Calculated properties

## wurtzite aluminium nitride, -0.75% biaxial strain in the (0001) plane
r²SCAN results
mean atomic volume: 10.3 Å³ per atom
lab value: unstrained AlN (P63mc): volume 10.43 Å³/atom (diffraction)

## lanthanum hexaboride (LaB6) (#221)
GGA-PBEsol results
ΔH_f: -0.55 eV/atom
lab value: formation enthalpy -400.4 kJ/mol (298 K, solution calorimetry in Pt)

## hexagonal gallium monophosphide
PBE+D3 results
remark: doubtful: it includes the strain energy of another functional's geometry
ΔE relative to the ZB phase: 10.13 meV atom⁻¹

## ordered MoSe0.5Te1.5 (#156)
revPBE results
calculated direct band gap: 0.825 eV